DFT results

With SCAN, we obtain for hexagonal NbC (columbium carbide) (space group P6_3/mmc, #194) a theoretical band gap Eg of 0.00 eV. In the lab, NbC (Fm-3m) shows a band gap of 0 eV (a metal, no gap).